Calculated properties

compound & symmetry & case & method & remark & result & experiment \\
\hline
ZrAsBr & - & sheet, +2.4% uniaxial strain in its plane, at right angles to a shortest lattice vector & DFT (PBEsol) & - & energy difference ΔE with respect to the unstrained lattice 3.445 meV per atom; σ$_{2D}$ (uniaxial, tensile positive) 1.209 N/m & - \\
Li$_2$V$_3$O$_7$ & No. 69 & - & PBE+U & - & net spin moment 0.25 μ_B/atom & - \\
In$_4$GaAlP$_6$ & No. 8 & - & rVV10 & - & orientationally averaged effective hole mass (harmonic average) 0.172 m_0 & - \\
TiRhCoAl & No. 47 & - & PET-OMat-S (machine-learned potential) & without LO-TO splitting & highest optical phonon frequency at Γ 355 1/cm & - \\
Fe$_2$Co$_2$PtNi & No. 99 & +2.4% equibiaxial strain in (001), other strain components zero & DFT (PBE) & - & DOS within ~0.2 eV of E$_F$ 0.714 states/eV per atom; spin polarization near the Fermi level -59.48 %; largest on-site spin moment 2.862 μ_B; energy difference ΔE with respect to the unstrained lattice 16.74 meV per atom; average in-plane stress (tensile positive) 8.985 GPa & - \\
moly disulfide (MoS$_2$) & - & nanosheet, +0.5% uniaxial strain along the shortest lattice vector & DFT-LDA & without LO-TO splitting & highest optical phonon frequency at Γ 478 1/cm & - \\
LiHN2O6 & R32 & - & r2SCAN meta-GGA & doubtful & DOS within ~0.2 eV of E$_F$ 0.363 states/eV per atom & - \\
SiO2 & C2/c & - & TPSS & - & theoretical smallest direct gap 5.968 eV & SiO2 (P42/mnm): optical gap = 8.75 eV (single crystal, 290 K, optical absorption threshold) \\
Sc$_2$GaAlO$_6$ & No. 146 & using the Sc$_2$InAlO$_6$ cell parameters & DFT (PBE) & - & mean NN distance 1.982 angstrom; average of the 6 shortest interatomic distances from the Ga site 2.127 angstrom & - \\
Ru$_3$SiGe$_4$ & No. 156 & - & PET-MAD-S 1.6 (machine-learned potential) & - & B$_0$ 120 GPa & - \\
K$_2$TaNbO$_6$ & No. 99 & - & SevenNet-l3i5+D3(BJ) (machine-learned potential) & - & formation energy from the elements -2.62 eV/atom & - \\
MgZn2Te3 & P-4m2 & +6.75% shear strain between [100] and [001] & HSE06@PBE & - & theoretical smallest direct gap 2.167 eV & - \\
PtFe$_3$ & No. 123 & - & DFT (PBE) & - & DOS within ~0.2 eV of E$_F$ 0.904 states/eV per atom; spin polarization near the Fermi level -59.56 %; largest on-site spin moment 2.785 μ_B & PtFe3 (Pm-3m): ordered moment = 2.7 μB (for Fe) \\
TbNi4Si & Cmmm & -1% biaxial strain in the (001) plane & DFT (PBE) & - & net spin moment 1.02 μ_B/atom & - \\
Ga$_2$Al$_3$As$_5$ & No. 160 & - & r2SCAN meta-GGA & - & mean atomic volume 22.8 A^3/atom & - \\
WC-type hafnium(III) nitride & - & - & DFT (PBEsol) & - & DOS within ~0.2 eV of E$_F$ 0.786 states/eV per atom; average Fermi velocity 3.378 10⁵ m/s & - \\
LiNi$_3$Cu$_3$Ge & No. 38 & - & AM05 & - & formation energy from the elements -0.11 eV/atom & - \\
Na$_6$ZnSn$_2$ & No. 12 & under biaxial strain of -2.4% in the (010) plane & DFT-LDA & - & mean atomic volume 24.7 A^3/atom & unstrained Na6ZnSn2 (C2/m): volume = 28.26 Å³/atom (293 K, diffraction) \\
mercuric phosphide (Hg$_3$P$_2$) & No. 206 & - & r²SCAN+D4+SOC & - & DOS within ~0.4 eV of E$_F$ 0.107 states/eV per atom & - \\
Ga$_2$Al$_2$AsP$_3$ & No. 42 & -1% [010] uniaxial strain & rSCAN & - & electron band mass 0.37 m_0 & - \\
B$_7$N$_4$P$_3$ & No. 160 & - & GFN1-xTB (tight binding) & - & mean atomic volume 8.4 A^3/atom & - \\
Na$_4$RuIrO$_6$ & No. 5 & - & DFT (PBEsol) & - & formation energy from the elements -1.31 eV/atom & - \\
trigonal Te & P3221 & +2.4% uniaxial strain along [0001] & PBE+D3(BJ) & - & average Poisson strain -1.132 % & - \\
copper indium disulfide (CuInS$_2$) & - & nanosheet & HSEsol & - & theoretical smallest direct gap 2.349 eV & - \\